hcp Ru (P63/mmc), +1.5% biaxial strain in the (10-10) plane, other dimensions held | rSCAN | density of electronic states g(E) within roughly 0.2 eV on either side of the Fermi level: 0.824 states/eV per atom | Fermi velocity averaged over the Fermi surface: 6.430 10⁵ m/s
fluorite-type CoSi$_2$ | WC | density of electronic states g(E) within roughly 0.2 eV on either side of the Fermi level: 0.344 states/eV per atom | Fermi velocity averaged over the Fermi surface: 7.472 10⁵ m/s
FeMn3Zn4 (P4/mmm), +1% biaxial strain in the (001) plane | PBE+rVV10L | density of electronic states g(E) within roughly 0.2 eV on either side of the Fermi level: 0.624 states/eV per atom | spin polarization near the Fermi level: -38.83 % | highest spin magnetic moment among all atomic sites: 2.868 Bohr magnetons
Bi$_3$Se$_4$ (R-3m, rhombohedral), uniaxial [1-100] strain of +1.6%, laterally clamped | PBE+D3(BJ) | density of electronic states g(E) within roughly 0.2 eV on either side of the Fermi level: 0.379 states/eV per atom | applied uniaxial stress (σ > 0 for tension): 0.993 GPa
ordered W$_{0.5}$Mo$_{0.5}$O$_3$ (P4/mmm, tetragonal), pressure: 10 GPa | DFT-PBE (remark: doubtful) | density of electronic states g(E) within roughly 0.2 eV on either side of the Fermi level: 0.056 states/eV per atom
WTiS$_3$Se (P3m1, trigonal) | PBE+D3(BJ) (remark: doubtful) | density of electronic states g(E) within roughly 0.2 eV on either side of the Fermi level: 0.188 states/eV per atom
TaMoIn$_6$ (P4/mmm, tetragonal), under biaxial strain of +1.5% in the (100) plane | DFT-PBE (remark: doubtful) | density of electronic states g(E) within roughly 0.2 eV on either side of the Fermi level: 0.309 states/eV per atom | spin polarization near the Fermi level: 25.31 %
RuAu4 (R-3m), -0.75% biaxial strain in the (0001) plane | DFT-PBE | density of electronic states g(E) within roughly 0.2 eV on either side of the Fermi level: 0.683 states/eV per atom | spin polarization near the Fermi level: 5.34 % | highest spin magnetic moment among all atomic sites: 0.878 Bohr magnetons | average of the two in-plane principal stresses (tension taken as positive): -1.872 GPa
WTi$_3$Si$_4$ (Pmm2, orthorhombic) | DFT-PBEsol | density of electronic states g(E) within roughly 0.2 eV on either side of the Fermi level: 0.486 states/eV per atom
TlHg$_3$ (Pm-3m, cubic) | DFT-r2SCAN | density of electronic states g(E) within roughly 0.2 eV on either side of the Fermi level: 0.285 states/eV per atom
Zr$_4$MoC$_5$ (R-3m, rhombohedral), under uniaxial strain of +2.4% in the [0001] direction | DFT-PBEsol | density of electronic states g(E) within roughly 0.2 eV on either side of the Fermi level: 0.237 states/eV per atom | strain energy: 8.051 meV atom⁻¹ | applied uniaxial stress (σ > 0 for tension): 9.224 GPa
TaGe$_2$Sb (R3m, rhombohedral), +3% biaxial strain parallel to (0001), zero out-of-plane strain | r²SCAN+rVV10 | density of electronic states g(E) within roughly 0.2 eV on either side of the Fermi level: 0.560 states/eV per atom | Fermi velocity averaged over the Fermi surface: 3.450 10⁵ m/s | strain energy: 17.66 meV atom⁻¹ | average of the two in-plane principal stresses (tension taken as positive): 4.170 GPa
CoPt$_2$Si$_6$ (I4/mmm, tetragonal) | revPBE | density of electronic states g(E) within roughly 0.2 eV on either side of the Fermi level: 0.178 states/eV per atom
AgBSi (P6$_3$/mmc, hexagonal), pressure: 2.5 GPa | DFT (LDA) | density of electronic states g(E) within roughly 0.2 eV on either side of the Fermi level: 0.148 states/eV per atom
NiAs-type PtSb, under biaxial strain of +2% in the (0001) plane | DFT-PBE | density of electronic states g(E) within roughly 0.2 eV on either side of the Fermi level: 0.469 states/eV per atom | Fermi velocity averaged over the Fermi surface: 7.866 10⁵ m/s | strain energy: 9.689 meV atom⁻¹ | average of the two in-plane principal stresses (tension taken as positive): 3.683 GPa
TiSi (Cmmm, orthorhombic), sheared by +1.12% between the [010] and [001] axes | DFT-PBE | density of electronic states g(E) within roughly 0.2 eV on either side of the Fermi level: 0.562 states/eV per atom | Fermi velocity averaged over the Fermi surface: 4.448 10⁵ m/s
AgGaTe$_2$ (R3m, rhombohedral) | optB88-vdW | density of electronic states g(E) within roughly 0.2 eV on either side of the Fermi level: 0.620 states/eV per atom | Fermi velocity averaged over the Fermi surface: 5.698 10⁵ m/s
ordered Hf$_{0.25}$Ti$_{0.75}$N (Cmmm, orthorhombic), under biaxial strain of +2% in the (001) plane | LDA (VWN) | density of electronic states g(E) within roughly 0.2 eV on either side of the Fermi level: 0.443 states/eV per atom
Zr6CN3 (R3) | revPBE | density of electronic states g(E) within roughly 0.2 eV on either side of the Fermi level: 0.621 states/eV per atom
RuCoPtAg (Pmmm, orthorhombic), pressure: 3 GPa | LDA (VWN) | density of electronic states g(E) within roughly 0.2 eV on either side of the Fermi level: 1.627 states/eV per atom | Fermi velocity averaged over the Fermi surface: 2.543 10⁵ m/s | spin polarization near the Fermi level: -18.12 % | highest spin magnetic moment among all atomic sites: 1.451 Bohr magnetons
RuCu$_3$ (P4/mmm, tetragonal) | DFT-PBE | density of electronic states g(E) within roughly 0.2 eV on either side of the Fermi level: 0.800 states/eV per atom | Fermi velocity averaged over the Fermi surface: 4.231 10⁵ m/s
Fe$_2$PtNi (I4/mmm, tetragonal), lattice parameters set to Fe$_2$CoNi values | DFT-PBE | density of electronic states g(E) within roughly 0.2 eV on either side of the Fermi level: 0.618 states/eV per atom | Fermi velocity averaged over the Fermi surface: 4.018 10⁵ m/s | spin polarization near the Fermi level: -26.78 % | highest spin magnetic moment among all atomic sites: 2.602 Bohr magnetons
In$_3$AlNSb$_3$ (Pmm2, orthorhombic) | DFT-PBE | density of electronic states g(E) within roughly 0.2 eV on either side of the Fermi level: 0.211 states/eV per atom
NiFe (R-3m) | DFT-PBE | density of electronic states g(E) within roughly 0.2 eV on either side of the Fermi level: 0.828 states/eV per atom | Fermi velocity averaged over the Fermi surface: 3.746 10⁵ m/s | spin polarization near the Fermi level: -59.07 % | highest spin magnetic moment among all atomic sites: 2.565 Bohr magnetons; vs experimental value: NiFe (alloy, Fm-3m): ordered moment = 2.6 μB (for Fe, neutron diffuse scattering)
Ti$_2$ZrMoC$_4$ (C2/m, monoclinic), under biaxial strain of -1.5% in the (001) plane | DFT (LDA) | density of electronic states g(E) within roughly 0.2 eV on either side of the Fermi level: 0.344 states/eV per atom | strain energy: 9.860 meV atom⁻¹ | average of the two in-plane principal stresses (tension taken as positive): -10.36 GPa
Co$_2$CuAl$_3$ (C2/m, monoclinic) | DFT-PBE | density of electronic states g(E) within roughly 0.2 eV on either side of the Fermi level: 0.616 states/eV per atom | spin polarization near the Fermi level: -29.17 % | highest spin magnetic moment among all atomic sites: 0.578 Bohr magnetons
Pd$_4$Se (P-42$_1$c, tetragonal) | DFT-r2SCAN | density of electronic states g(E) within roughly 0.2 eV on either side of the Fermi level: 0.454 states/eV per atom
CuAsF4 (Cmmm), at 12 GPa | RPBE | density of electronic states g(E) within roughly 0.2 eV on either side of the Fermi level: 0.595 states/eV per atom | highest spin magnetic moment among all atomic sites: 0.001 Bohr magnetons
ordered Cd$_{0.5}$Mg$_{0.5}$SnO$_2$ (Pmm2, orthorhombic), pressure: 6 GPa | DFT (LDA) | density of electronic states g(E) within roughly 0.2 eV on either side of the Fermi level: 0.113 states/eV per atom
FePdAs (P-62m, hexagonal) | DFT-PBE | density of electronic states g(E) within roughly 0.2 eV on either side of the Fermi level: 1.075 states/eV per atom | spin polarization near the Fermi level: -54.16 % | highest spin magnetic moment among all atomic sites: 2.770 Bohr magnetons
InBP$_2$ (R3m, rhombohedral) | DFT-PBEsol | density of electronic states g(E) within roughly 0.2 eV on either side of the Fermi level: 0.056 states/eV per atom
Re2SSe3, isolated sheet | DFT (LDA) | density of electronic states g(E) within roughly 0.2 eV on either side of the Fermi level: 0.237 states/eV per atom